Computed values

## Nb<sub>2</sub>WSi<sub>6</sub> (niobium tungsten silicide) (C222, orthorhombic), V<sub>Nb</sub><sup>0</sup> defect, relative to the pure elements, supercell of 36 atoms
HSE06 results
remark: doubtful: it includes the strain energy of another functional's geometry
formation energy: 3.93 eV

## Ti-Zn-Bi compound Ti<sub>6</sub>ZnBi (P-6m2, hexagonal)
r2SCAN results
lattice constant a: 5.824 Å
lattice constant c: 4.744 Å

## Nb2Ti3C5 (C2/m), (100) surface, 17.8 Å film
HSE06 results
remark: doubtful: it includes the strain energy of another functional's geometry
surface energy: 3.97 J/m²

## CdGeNa<sub>2</sub>O<sub>4</sub> (I-4, tetragonal), (100) face, 7.7 Å thick
HSE06 results
computed band gap: 3.17 eV

## Ca2IrSi (R3m), neutral Ca vacancy (site 2 of 2), 28-atom cell
HSE06 results
density of states within about 0.4 eV of the Fermi level: 0.594 states/eV per atom

## W4NbTiN6 (#25), point defect C_N (site 1 of 4), 1/12 substitution
PET-OMAD-S (machine-learned potential) results
substitution energy: 0.82 eV

## Mg3Y3RhPd2 (P31m), neutral Pd vacancy, 27-atom cell, from the pure elements
PBEsol results
formation energy: 2.30 eV

## HOSY (P2<sub>1</sub>/m, monoclinic), (010) face, 5.8 Å thick
MACE-MPA-0 (machine-learned potential) results
surface energy: 0.74 J/m²

## Rb2KOCl (Cmcm), (110) surface, 3.9 Å film
HSE12s results
ionization potential: 2.73 eV

## breathing pyrochlore Cr<sub>4</sub>CuGaS<sub>8</sub>
BEEF-vdW results
remark: not the ground state
largest spin moment on one atom: 2.920 μB
experimental value: ordered moment = 2.47 μB (for Cr, 2 K, powder neutron diffraction)

## CoGe2 (I4/mcm), (101) surface, 9.4 Å film
HSEsol results
computed band gap: 0.00 eV
experimental value: bulk CoGe2 (phase not stated): band gap = 0 eV (metallic, no gap)

## Ta<sub>5</sub>WAl<sub>2</sub>C<sub>4</sub> (tantalum tungsten aluminum carbide) (P-3m1, trigonal), C<sub>Al</sub><sup>0</sup> defect, relative to the pure elements, supercell of 48 atoms
HSE06 results
remark: doubtful: it includes the strain energy of another functional's geometry
formation energy: 4.20 eV